DFT results

We ran DFT-r2SCAN on AlB2-type VB2 in #191 and found that its resistivity from phonons at 300 K (in the basal plane) is 9.300 μΩ cm, its resistivity from phonons at 300 K (along c) is 6.515 μΩ cm, its electron-phonon coupling constant λ is 0.319 and its electrons' mean free path at 300 K is 9.434 nm. When VB2 (P6/mmm) is measured, the resistivity is 13 μΩ cm (295 K, handbook value) and the resistivity is 16 μΩ cm (AlB2 type, 293 K). When wurtzite AlN (at 8 GPa) is calculated with DFT-PBEsol (remark: without LO-TO splitting), the highest zone-center phonon frequency is 749 cm-1. In experiments on AlN (F-43m), the highest zone-centre phonon is 646 cm⁻¹ (film, infrared spectroscopic ellipsometry). When Ca2MoWO8 in I-4 is calculated with DFT-r2SCAN (remark: doubtful), the hole mass (harmonic mean over directions) is 2.107 m_e. When Cr in Im-3m is calculated with DFT (LDA), the volume is 11 Å³/atom. In the lab, it shows a volume of 11.99 Å³/atom (diffraction). When Hf2CN in #123 is calculated with DFT-PBEsol, the density of states within about 0.4 eV of the Fermi level is 0.213 states/eV per atom, the shear modulus (Hill average) is 207.6 GPa, the Young's modulus (Hill average) is 497.1 GPa, the highest zone-centre vibration of the computed cell is 585.7 cm⁻¹, the energy of mixing from HfC and HfN in the Fm-3m structure is -64.49 meV/atom and the Poisson's ratio (Hill average) is 0.197. We ran PET-OMAD-S (machine-learned potential) on Ta4As3P in #5 and found that its transverse speed of sound in a polycrystal is 2.793 km/s and its elastic Debye temperature is 362.7 K. We ran DFT-PBEsol on dolomite-type CdMgC2O6 in #148 and found that its volume is 10 Å³/atom. In the lab, CdMgC2O6 (R-3) shows a volume of 10.30 Å³/atom (diffraction). We ran LDA+SOC on antifluorite Li2Se in Fm-3m and found that its calculated band gap is 2.6 eV. We ran DFT-PBEsol on NiAs-type ScTe (-1.2% uniaxial strain along [0001]) and found that its phonon-limited resistivity at 300 K is 47 μΩ cm. When hexagonal Na3Sb (+2% biaxial strain in the (0001) plane) is calculated with DFT-PBEsol (remark: without LO-TO splitting), the highest zone-center phonon frequency is 203 cm-1. We ran DFT-PBE on B1 ScS (at 2.5 GPa) and found that its volume is 17 Å³/atom. Experimentally, ScS (Fm-3m) at ambient pressure has a volume of 17.23 Å³/atom (diffraction). We ran DFT (LDA) on HfWC in #156 and found that its resistivity times mean free path, ρλ (in the basal plane) is 50.64 10⁻¹⁶ Ω m² and its resistivity times mean free path, ρλ (along c) is 44.41 10⁻¹⁶ Ω m². When W7Ta in #200 is calculated with DFT-PBEsol (remark: without LO-TO splitting), the highest zone-center phonon frequency is 243 cm-1. When AlBP2 in P3m1 is calculated with GW (G0W0@PBE), the calculated smallest direct gap is 2.061 eV. We ran DFT (LDA) on KNaTe in P4/nmm and found that its shear modulus (Hill average) is 10.87 GPa, its Young's modulus (Hill average) is 27.79 GPa, its elastic constant C11 is 37.92 GPa, its elastic constant C12 is 8.59 GPa and its elastic constant C13 is 15.52 GPa. We ran vdW-DF-cx on BN in #42 (+1% biaxial strain in the (010) plane) and found that its volume is 9 Å³/atom. Measurements on unstrained BN (F-43m) find a volume of 5.91 Å³/atom (diffraction).